Formula & Symmetry & System & Method & Remark & Result & observed \\
\hline
ordered Mg2PtIn0.5Al0.5(11-20) surface & P-6m2 & 11.2 Å thick film & SG4 & - & DOS within ~0.2 eV of EF 0.518 states/eV per atom & - \\
In2Al4P3Sb3 & P3m1 & - & GGA-PBEsol & - & Voigt–Reuss–Hill shear modulus 28.42 GPa; E_Hill 73.37 GPa; elastic stiffness constant C11 98.68 GPa; elastic stiffness constant C12 40.07 GPa; elastic stiffness constant C13 32.61 GPa & - \\
MnRuSe2 & P-4m2 & sheet, thickness of 3 layers & rVV10 & - & DOS within ~0.2 eV of EF 0.555 states/eV per atom; spin polarization near EF -5.54 %; largest local magnetic moment (spin contribution) 2.640 μ_B & - \\
Pd6Ag2Ge & P-62m & neutral Ag on the Pd site (13-fold site), supercell size: 27 atoms, reference: pure elements & GGA-PBEsol & - & defect formation enthalpy ΔHf 0.01 eV & - \\
TaMn(110) surface & Pm-3m & 6.4 Å thick film & r²SCAN+rVV10 & - & WF 4.81 eV & - \\
A15 Nb3Ge & - & Ta-on-Ge substitution, on 1 of 8 sublattice sites & GGA-PBEsol & - & substitution energy 0.63 eV & - \\
ilmenite-type MgGeO3 & R-3 & Pb substituting for Mg, 1 in 8 & HSE & - & calculated max. energy gap near EF 3.583 eV; calculated gap between the highest occupied and lowest unoccupied levels 3.583 eV & undoped MgGeO3 (Pbca): optical gap = 5.68 eV (polycrystal, 295 K, diffuse reflectance) \\
CdZn2Te3 & Cmc21 & - & GGA-PBEsol & - & lowest zone-centre optic mode frequency (negative when imaginary) 34.23 cm-1 & - \\
MoRu3Ni4 & Cm & neutral Ru-site vacancy (next to 3 Mo, 3 Ni and 6 Ru), 24-site supercell & GGA-PBEsol & - & DOS within ~0.4 eV of EF 1.317 states/eV per atom & - \\
AgInTiS3 & Cmcm & - & LDA & doubtful: it includes the strain energy of another functional's geometry & formation energy per atom -0.88 eV/atom & - \\
Zr2NbAu(110) surface & P4/mmm & 7.3 Å thick film & HSE03 & - & DOS within ~0.2 eV of EF 1.085 states/eV per atom & - \\
V5Cr3 & P4/mmm & - & GGA-PBEsol & - & average volume per atom 12.2 Å3/atom & - \\
Nb6Mn3O11 & P-3m1 & neutral O-site vacancy (next to 4 Nb), 40-site supercell & r²SCAN & not the ground state; doubtful: the moment doesn't fit the electron count, so bands are partly filled on this k-mesh & net magnetic moment of the simulation cell (spin only) 29.88 μ_B; largest local magnetic moment (spin contribution) 4.339 μ_B & - \\
wurtz-kesterite Ag2ZnSiS4 & - & Sb-on-S substitution (site 2 of 4), on 1 of 16 sublattice sites & SOGGA & doubtful & calculated max. energy gap near EF 0.740 eV & undoped Ag2ZnSiS4 (Pc): optical gap = 3.28 eV (at an unstated temperature, by diffuse reflectance spectroscopy) \\
HfNi3Ge2(10-10) surface & P63/mmc & 10.5 Å thick film & GAM & doubtful: it includes the strain energy of another functional's geometry & surface formation energy 1.91 J/m^2 & - \\
Nb2VNi & Ama2 & - & SevenNet-0 (machine-learned potential) & - & shear sound speed (polycrystalline) 2.424 km/s; Debye temperature ΘD from the average sound velocity 328.1 K & - \\